C3H3CuN2 (P21/c): calculated and measured properties

Volume. In the lab it is 13.32 Å³/atom (120 K, diffraction) and 11.40 Å³/atom (294 K, diffraction). Calculations give 12.29 Å³/atom with r2SCAN+rVV10.